## VSnSSe3 (Cm), 2D sheet, 1 layer thick
DFT-PBE results
remark: doubtful
work function: 5.45 eV

## MnP-type PtSi (010) surface, thickness t = 9.1 Å
DFT-PBE results
work function: 4.97 eV
experiment: PtSi (Pnma): work function 5.4 eV (300 K)

## HfSn3Te6S2, sheet
DFT-PBEsol results
work function: 5.18 eV

## epsilon-Ag3Sn (100) surface (Pmmn), thickness t = 7.2 Å
AM05 results
work function: 4.30 eV

## Ni2AuSn (110) surface (Fm-3m), thickness t = 8.6 Å
DFT-PBE results
work function: 4.74 eV

## HfMoS4 (Pm), 2D sheet, 1 layer thick
DFT (LDA) results
work function: 6.44 eV

## Ag (111) surface, thickness t = 4.8 Å
DFT-PBEsol results
work function: 4.56 eV
experiment: work function 4.6 eV (fcc, (111) face, 300 K, UPS secondary electron cutoff)

## MoTe2, V_Te^0 (site 2 of 2) in a sheet, cell size N_atoms = 36
DFT (LDA) results
work function: 4.74 eV

## SrMgScCd, (110)-oriented film, ca. 8 Å thick, outermost strontium exchanged for lanthanum
DFT (LDA) results
work function: 3.64 eV

## MnCo (P-6m2), (11-20) surface, 4.9 Å film
DFT-PBEsol results
remark: doubtful
work function: 4.28 eV

## Ni2Si (001) surface (Pnma), thickness t = 14.0 Å
DFT-PBEsol results
work function: 4.58 eV
experiment: Ni2Si (Pnma): work function 4.94 eV

## BaCuSbF (100) surface (P4/nmm), thickness t = 4.5 Å
DFT-PBE results
work function: 3.81 eV